Computed values

Ba₃S₂Se [P-3m1] by PBEsol → static dielectric constant 14
Nb₂Ba₂O₇ [C2/m], +3% strain applied along the [010] axis by PBEsol → static dielectric constant 9
Al₂Cu₂Se₃S [Pm] by PBEsol → static dielectric constant 7
alpha-rhombohedral boron, ε_biax = +1.2% in the (0001) plane by r2SCAN+D4 → static dielectric constant 9; vs measured: unstrained B (β-rhombohedral, R-3m): static permittivity = 10.6
ordered In₀.₄Sc₀.₆N [R3m] by r2SCAN → static dielectric constant 12
AlKCs₂H₆ [Fm-3m] by LDA → static dielectric constant 8
TaAlCa₂O₆ [Fm-3m] by r2SCAN+D3(BJ) → static dielectric constant 88; vs measured: Ca(Al0.5Ta0.5)O3 (alloy, perovskite, P21/c): static permittivity = 20 (ceramic, microwave frequency)
wurtzite zinc sulfide [P6₃mc], +1.5% shear, axes [0001] and [1-100] by r2SCAN → static dielectric constant 8; vs measured: unstrained ZnS (phase not stated): static permittivity = 8.6 (at 94 GHz)
KSePS [Cc] by PBEsol → static dielectric constant 8
VLiNaKS₄ [I-4] by r2SCAN → static dielectric constant 9
LaGaOSeS [P21/m] by r2SCAN+D3(BJ)-ATM → static dielectric constant 21
Ca₆Se₃TeS₂ [C2/m] by r2SCAN → static dielectric constant 12
InKP₂S₆ [Imm2] by PBEsol → static dielectric constant 16
LiRbCsSb [P2₁/m] by r2SCAN+D3(BJ)-ATM → static dielectric constant 11
Mg2Si2PAs3 [C2] by r2SCAN → static dielectric constant 11
wurtzite-derived MoZn₃N₄, ε_biax = -1% in the (001) plane by r2SCAN → static dielectric constant 14
Ga₂STe₂ [Cm] by PBEsol → static dielectric constant 13
BiBa₂K₂Sb [P-4m2], ε_biax = -2.25% in the (100) plane by r2SCAN → static dielectric constant 9
Cs₃TeO₄H [P-43m] by AM05 (remark: doubtful) → static dielectric constant 8
AgScS₂ [P3m1] by PBEsol → static dielectric constant 18
calcium hafnate [R3c] by PBEsol → static dielectric constant 21
Tl₂KRbBrCl₃ [Pm] by r2SCAN → static dielectric constant 11
As4SiS8 [F-43m], at 0.5 GPa by r2SCAN → static dielectric constant 27
AgSrSCl [P4/nmm] by PBEsol (remark: doubtful) → static dielectric constant 28
Sn₂HfGeO₈ [Cmm2] by r2SCAN+D3(BJ) → static dielectric constant 14
ZnMgBaSe₃ [Cmcm] by r2SCAN → static dielectric constant 14
ZrIn₂F₆ [C2/m], +2% strain applied along the [100] axis by PBEsol → static dielectric constant 25
brookite titanium dioxide, -0.8% strain applied along the [001] axis by PBEsol → static dielectric constant 64; vs measured: unstrained TiO2 (brookite, Pbca): static permittivity = 80 (natural mineral sample)
ordered Mg₀.₂Cd₀.₈Te [Imm2] by PBEsol (remark: doubtful) → static dielectric constant 11
scheelite LuNbO4 [I41/a] by PBEsol → static dielectric constant 23; vs measured: LuNbO4 (C2/c): static permittivity = 17.4 (ceramic, microwave frequency (GHz))
Ca₅SrP₃At₃ [Cm], under 1.5 GPa by PBEsol → static dielectric constant 12
2H-copper aluminum oxide [P6₃/mmc], under biaxial strain of -3.6% in the (11-20) plane, other dimensions fixed by PBEsol → static dielectric constant 10; vs measured: unstrained CuAlO2 (R-3m): static permittivity = 9.3 (single crystal, in the basal plane, infrared reflectance and fringe fit)